Simulation summary

Compound & Space group & Case & Method & Remark & Result & measured \\
\hline
Sr2Pt4Si3 & I-4m2, tetragonal & -3% biaxial strain in the (100) plane & LAK & - & DOS within ~0.2 eV of EF 0.550 states/eV per atom; energy difference ΔE with respect to the unstrained lattice 16.21 meV/atom; mean biaxial stress (tension positive) -4.633 GPa & - \\
Sc3AlSe3S3 & R3, rhombohedral & - & PBEsol & - & V/N 21 Å³ per atom & - \\
C8H2Cl4O4 & C2/m, monoclinic & at 3 GPa & LDA & - & calculated minimum vertical band gap 3.263 eV & - \\
Rh7Al & Fm-3m, cubic & - & GFN1-xTB (tight binding) & - & Hill-averaged shear modulus GH 104.3 GPa; polycrystalline Young's modulus (Hill) 263.2 GPa; elastic stiffness coefficient c11 281.5 GPa; elastic stiffness coefficient c12 135.1 GPa; elastic stiffness coefficient c44 132.2 GPa; ν_VRH 0.262 & - \\
Ba2LaCoO6 & Fm-3m, cubic & +2% biaxial strain in the (001) plane & PBEsol & - & V/N 15 Å³ per atom & - \\
Sc6FeAg2 & Amm2, orthorhombic & -0.8% biaxial strain in the (010) plane & PBEsol & - & maximum distance from Fe to its first-shell neighbors 2.741 Å; ε⊥ (normal to the (010) plane) 1.018 % & - \\
MnFe5Pt2 & I4/mmm, tetragonal & - & PBEsol & - & heat of formation 0.0 eV per atom & - \\
Mn2Ni3Zn & P-3m1 & - & BEEF-vdW & - & magnetic moment per atom 1.5 Bohr magnetons per atom & - \\
ZrTiPt2Si2 & P-4m2 & - & SevenNet-l3i5 (machine-learned potential) & without LO-TO splitting & top zone-centre optical mode 303 cm⁻¹ & - \\
LiZnIn & C2/m, monoclinic & - & SOGGA & - & DOS within ~0.2 eV of EF 0.224 states/eV per atom & - \\
Pt4AuZn3 & I4/mmm & - & vdW-DF2 & - & calculated VBM–CBM gap 0.0 eV & - \\
MoAu4 & C2/m, monoclinic & +1% biaxial strain in the (010) plane & EAM (force field) & - & V/N 17 Å³ per atom & - \\
Mo2W2PdPt7 & Pmm2 & - & PBEsol & - & DOS within ~0.4 eV of EF 0.551 states/eV per atom & - \\
2H-niobium(IV) selenide & P6_3/mmc, hexagonal & +2% uniaxial strain along [11-20] & vdW-DF3-opt1 & - & V/N 22 Å³ per atom & unstrained NbSe2 (P63/mmc): volume 21.44 Å³/atom (diffraction) \\
Mg2Ni10As3P & C2, monoclinic & +3% biaxial strain in the (010) plane, other dimensions held & SCAN+rVV10 & - & DOS within ~0.4 eV of EF 0.628 states/eV per atom & - \\
NbCo4Ga3 & I4/mmm, tetragonal & - & PBEsol & - & magnetic moment per atom 0.3 Bohr magnetons per atom & - \\
VFeCoGe & P4mm, tetragonal & - & PBEsol & - & elastic stiffness coefficient c12 232.4 GPa; elastic stiffness coefficient c13 156.3 GPa; elastic stiffness coefficient c33 409.2 GPa; elastic stiffness coefficient c44 73.21 GPa; maximum atom-resolved spin moment 0.871 μB; ν_VRH 0.387 & - \\
LiNiC2O6 & R-3 & - & PET-OMat-S (machine-learned potential) & - & softest optical mode frequency at q = 0 (negative if unstable) 169.2 cm⁻¹ & - \\
scandium(III) fluoride & P6_3/mmc, hexagonal & on the lattice of YF3 & PBEsol & - & calculated VBM–CBM gap 4.1 eV & - \\
Ti4Ru8SnGe3 & Pm-3m, cubic & - & PBEsol & - & heat of formation -0.7 eV per atom & - \\
In2AgSb & Amm2, orthorhombic & - & MS-PBEl & doubtful: it includes the strain energy of another functional's geometry & heat of formation 0.0 eV per atom & - \\
C6H5I2N & P2_12_12_1, orthorhombic & +2% biaxial strain in the (010) plane & r2SCAN+D3(BJ) & - & reciprocal of the direction-averaged inverse hole effective mass 3.620 m₀ & - \\
Pb2STe & Cmmm, orthorhombic & - & HSE06 & - & volumetric mass density 7.830 g/cm3; mean distance to the closest neighbouring atom 3.043 Å; lattice parameter a 8.795 Å; b 12.54 Å; c-axis length 8.827 Å & - \\
PbSrBiSbO6 & F-43m, cubic & - & r²SCAN & - & V/N 15 Å³ per atom & - \\
C6H6Br2N2O & P-1, triclinic & - & r2SCAN+D3(BJ)-ATM & - & V/N 12 Å³ per atom & - \\
lanthanum iron oxide & R-3c, rhombohedral & spins 90° spiral & r²SCAN & doubtful & total energy with respect to the ferromagnetically initialised state -174.5 meV per Fe atom & - \\
Ca2In6Cd & P-3m1, trigonal & on the lattice of Sr2In6Cd & PBEsol & - & DOS within ~0.2 eV of EF 0.416 states/eV per atom & - \\
Au3SbO6 & Cmmm, orthorhombic & - & MS-B86bl & - & DOS within ~0.2 eV of EF 0.342 states/eV per atom & - \\
B2 TiPd & Pm-3m, cubic & at 5 GPa & r²SCAN & - & DOS within ~0.2 eV of EF 1.432 states/eV per atom; mean Fermi velocity ⟨vF⟩ 3.771 10⁵ m/s & - \\
chromium thiochloride & P3m1, trigonal & - & SCAN0 & - & maximum atom-resolved spin moment 3.111 μB & - \\
C8H5FN4 & P-1, triclinic & at 3 GPa & LDA & - & calculated VBM–CBM gap 2.1 eV & - \\
La4RhAg2In & R-3m, rhombohedral & - & OFR2 & doubtful: it includes the strain energy of another functional's geometry & heat of formation -0.5 eV per atom & - \\